First-principles data

GGA-PBE gives FeTiH$_2$ in Pmma, No. 51 a volume per atom of 8 Å³ per atom. In the lab, FeTiH2 (P2/m) shows a volume of 7.78 Å³/atom (diffraction). GGA-PBEsol predicts that SnSi$_7$ in Pm, No. 6 has an a of 6.482 angstrom, a b of 3.916 angstrom, a c of 6.805 angstrom, a ρ$_{calc}$ of 3.031 g/cm3, a mean nearest-neighbour (NN) spacing of 2.376 angstrom and a β (conventional cell) of 90.02 degrees. r²SCAN predicts that Zn$_4$CdMgO$_6$ in P2/m, No. 10 ((001) biaxial strain, ε = +0.8%) has a volume per atom of 10 Å³ per atom. CHGNet 0.3.0 (machine-learned potential) predicts that Al$_4$GaP$_3$As$_2$ in Imm2, No. 44 ((001) biaxial strain, ε = +2%) has a volume per atom of 22 Å³ per atom.